Computed values

Compound  Symmetry  Method  Result  expt.
Ta$_{4}$C$_{3}$  R3m, No. 160  PBEsol with spin–orbit coupling  a-axis resistivity at 300 K 56 μΩ·cm; ρ (I ∥ c) at 300 K 77 μΩ·cm  TaC0.75 (alloy, γ, Fm-3m): resistivity = 110.8 μΩ cm
SrPdP  P63/mmc  r²SCAN  a-axis resistivity at 300 K 18 μΩ·cm; ρ (I ∥ c) at 300 K 710 μΩ·cm  -
Nd$_{2}$RhSi$_{3}$  P6/mmm, No. 191  r²SCAN  a-axis resistivity at 300 K 45 μΩ·cm; ρ (I ∥ c) at 300 K 53 μΩ·cm  -
Ta$_{4}$CuGe  I422, No. 97  r²SCAN  a-axis resistivity at 300 K 59 μΩ·cm; ρ (I ∥ c) at 300 K 27 μΩ·cm  -
BaNiZn2  Cmcm  r²SCAN  a-axis resistivity at 300 K 21 μΩ·cm; resistivity ρ$_{b}$ at T = 300 K 66 μΩ·cm; ρ (I ∥ c) at 300 K 26 μΩ·cm  -
CoGaGe  P4/nmm, No. 129  GGA-PBEsol  a-axis resistivity at 300 K 20 μΩ·cm; ρ (I ∥ c) at 300 K 32 μΩ·cm  -
NiPt  I4$_{1}$/amd, No. 141  GGA-PBEsol  a-axis resistivity at 300 K 5.8 μΩ·cm; ρ (I ∥ c) at 300 K 7.7 μΩ·cm  -
Ba2Zn  I4/mmm  r²SCAN  a-axis resistivity at 300 K 42 μΩ·cm; ρ (I ∥ c) at 300 K 54 μΩ·cm  -
ScHfB$_{4}$  P6/mmm, No. 191  r²SCAN  a-axis resistivity at 300 K 7.2 μΩ·cm; ρ (I ∥ c) at 300 K 8.0 μΩ·cm  -
ScFe$_{6}$Sn$_{6}$  P6/mmm, No. 191  GGA-PBEsol  a-axis resistivity at 300 K 150 μΩ·cm; ρ (I ∥ c) at 300 K 140 μΩ·cm  -
DyNiIn$_{2}$  Cmcm, No. 63  r²SCAN  a-axis resistivity at 300 K 17 μΩ·cm; resistivity ρ$_{b}$ at T = 300 K 30 μΩ·cm; ρ (I ∥ c) at 300 K 30 μΩ·cm  -
Ta5As4  I4/m  PBEsol with spin–orbit coupling  a-axis resistivity at 300 K 72 μΩ·cm; ρ (I ∥ c) at 300 K 36 μΩ·cm  -
Fe3Co  P4/mmm  GGA-PBEsol  a-axis resistivity at 300 K 5.7 μΩ·cm; ρ (I ∥ c) at 300 K 4.8 μΩ·cm  -
HfCuSi$_{2}$  P4/nmm, No. 129  r²SCAN  a-axis resistivity at 300 K 17 μΩ·cm; ρ (I ∥ c) at 300 K 31 μΩ·cm  -
Ru$_{5}$Si$_{3}$  Pbam, No. 55  r²SCAN  a-axis resistivity at 300 K 100 μΩ·cm; resistivity ρ$_{b}$ at T = 300 K 120 μΩ·cm; ρ (I ∥ c) at 300 K 47 μΩ·cm  -
Y$_{5}$P$_{4}$S  I4/m, No. 87  r²SCAN  a-axis resistivity at 300 K 16 μΩ·cm; ρ (I ∥ c) at 300 K 15 μΩ·cm  -
Zr$_{3}$Rh$_{4}$  R$\bar{3}$, No. 148  r²SCAN  a-axis resistivity at 300 K 140 μΩ·cm; ρ (I ∥ c) at 300 K 120 μΩ·cm  -
Sc3PtGa5  P-62m  r²SCAN  a-axis resistivity at 300 K 36 μΩ·cm; ρ (I ∥ c) at 300 K 19 μΩ·cm  -
TaW  Imma, No. 74  PBEsol with spin–orbit coupling  a-axis resistivity at 300 K 6.3 μΩ·cm; resistivity ρ$_{b}$ at T = 300 K 7.3 μΩ·cm; ρ (I ∥ c) at 300 K 9.2 μΩ·cm  -
BaMg$_{2}$Au$_{2}$  I4/mmm, No. 139  r²SCAN  a-axis resistivity at 300 K 13 μΩ·cm; ρ (I ∥ c) at 300 K 20 μΩ·cm  -
ordered MnGa$_{0.5}$Al$_{0.5}$  Pmmm, No. 47  GGA-PBEsol  a-axis resistivity at 300 K 15 μΩ·cm; resistivity ρ$_{b}$ at T = 300 K 16 μΩ·cm; ρ (I ∥ c) at 300 K 17 μΩ·cm  -
Ba$_{2}$Ga$_{7}$Sn  P$\bar{4}$m2, No. 115  r²SCAN  a-axis resistivity at 300 K 13 μΩ·cm; ρ (I ∥ c) at 300 K 86 μΩ·cm  -
ThRuSi$_{3}$  I4mm, No. 107  PBEsol with spin–orbit coupling  a-axis resistivity at 300 K 33 μΩ·cm; ρ (I ∥ c) at 300 K 26 μΩ·cm  -
Cu$_{6}$AlGe  Pmm2, No. 25  r²SCAN  a-axis resistivity at 300 K 4.7 μΩ·cm; resistivity ρ$_{b}$ at T = 300 K 7.3 μΩ·cm; ρ (I ∥ c) at 300 K 8.2 μΩ·cm  -
CuAl  Cmcm, No. 63  r²SCAN  a-axis resistivity at 300 K 5.0 μΩ·cm; resistivity ρ$_{b}$ at T = 300 K 6.7 μΩ·cm; ρ (I ∥ c) at 300 K 4.4 μΩ·cm  CuAl (C2/m): resistivity = 11.4 μΩ cm, resistivity = 8.7 μΩ cm (295 K)
MnAu  P4/mmm  GGA-PBEsol  a-axis resistivity at 300 K 19 μΩ·cm; ρ (I ∥ c) at 300 K 27 μΩ·cm  -
PrPtSn  Pnma  r²SCAN  a-axis resistivity at 300 K 80 μΩ·cm; resistivity ρ$_{b}$ at T = 300 K 35 μΩ·cm; ρ (I ∥ c) at 300 K 70 μΩ·cm  -
Y$_{3}$GaSi$_{3}$  Imm2, No. 44  r²SCAN  a-axis resistivity at 300 K 18 μΩ·cm; resistivity ρ$_{b}$ at T = 300 K 54 μΩ·cm; ρ (I ∥ c) at 300 K 47 μΩ·cm  -
TaMn$_{2}$B$_{4}$  Immm, No. 71  GGA-PBEsol  a-axis resistivity at 300 K 11 μΩ·cm; ρ (I ∥ c) at 300 K 16 μΩ·cm  -
hcp Re  P6$_{3}$/mmc, No. 194  r²SCAN  a-axis resistivity at 300 K 17 μΩ·cm; ρ (I ∥ c) at 300 K 12 μΩ·cm  resistivity = 17.5 μΩ cm (single crystal, in the basal plane, 275 K), resistivity = 17.63 μΩ cm (hcp, single crystal, along c, 300 K)
Ba$_{2}$PdCuP$_{2}$  P$\bar{6}$m2, No. 187  r²SCAN  a-axis resistivity at 300 K 21 μΩ·cm; ρ (I ∥ c) at 300 K 12000 μΩ·cm  -
Zr$_{2}$Zn$_{3}$Ga$_{3}$  Pmmm, No. 47  r²SCAN  a-axis resistivity at 300 K 9.3 μΩ·cm; resistivity ρ$_{b}$ at T = 300 K 9.9 μΩ·cm; ρ (I ∥ c) at 300 K 10 μΩ·cm  -